Simulation summary

## vysotskite (palladium monosulfide)
DFT (PBE) results
V/N: 17.7 Å3/atom
measured: volume = 17.07 Å³/atom (diffraction)

## Rb5Li6B11O22 (C2)
HSEsol results
computed minimum direct energy gap: 6.22 eV